crystal; space group; case; measured; theory; result
Mg4AuHg; Pmc21; -; -; phonons alone in r2SCAN, at 300 K; electronic mean free path ℓ at room temperature calculated with r²SCAN 15.9 nm
aluminium orthophosphate; I-4; -; AlPO4 (P3221): formation enthalpy = -1734 kJ/mol, or -2.995 eV/atom (298.15 K, HF solution calorimetry of Juza et al.); r²SCAN; ΔE_f -2.86 eV per atom
2H-aluminium nitride; -; -; -; PBEsol, with the gap widened to HSE06's; "high-frequency dielectric constant with the band gap corrected to the HSE06 value 4.0; static dielectric constant ε_0 with a scissor correction to the HSE06 gap 7.9"
GaAl4Sb5 (gallium aluminum antimonide); I-4; temperature: 300; -; r²SCAN; "largest eigenvalue of κ_lat (r2SCAN, phonon BTE, T = 300 K) 40.33 W m⁻¹ K⁻¹; lattice contribution to the thermal conductivity at room temperature (directional average, single isotope per element, r2SCAN + BTE) 40.83 W m⁻¹ K⁻¹; 4-phonon to total scattering rate ratio for heat-carrying modes (phonon BTE, r2SCAN, 300 K) 13.6 %; MFP below which phonons contribute 50% of κ_lat at room temperature (r²SCAN, BTE) 780.7 nm; κ_ph,a (300 K, r2SCAN BTE) 40.33 W m⁻¹ K⁻¹; lattice thermal conductivity along the b axis at room temperature (BTE, r2SCAN) 40.33 W m⁻¹ K⁻¹"
Cu3ZnV4O14; P1; temperature: 300; -; Boltzmann equation in PET-OMat, on a structure that the potential relaxed and DFT didn't; "mean frequency-normalised phonon linewidth at room temperature from MLIP-based Boltzmann transport 5.82 %; relative coherence contribution to the lattice thermal conductivity at room temperature (BTE, machine-learned potential) 42.25 %; four-phonon scattering rate normalized to the total rate for heat-carrying phonons at room temperature (BTE with MLP force constants) 26.8 %; κ-weighted median phonon MFP (MLIP, BTE, 300 K) 5.9 nm"
CdMgGe2P4; I-4; temperature: 600, carriers: electrons, doping: 19; -; r²SCAN; "n-type power factor anisotropy at 600 K (AMSET, best-axis peak over worst-axis value at the same doping) 1.1; maximum n-type thermoelectric figure of merit at 600 K for an assumed κ_L 1.54; electron DP constant 1.9 eV; ε_∞ (AMSET input) 9.5"
Nb9O25As; C2; -; -; DD-RSH-CAM with spin-orbit coupling; computed energy gap 4.80 eV
Mn3In2Cl8 (manganese indium chloride); C2/m; -; -; r²SCAN; "maximum on-site magnetic moment 4.44 μ_B; μ_0M 0.00 T; energy of the lowest non-ferromagnetic order relative to the ferromagnetic state -2 meV per magnetic atom"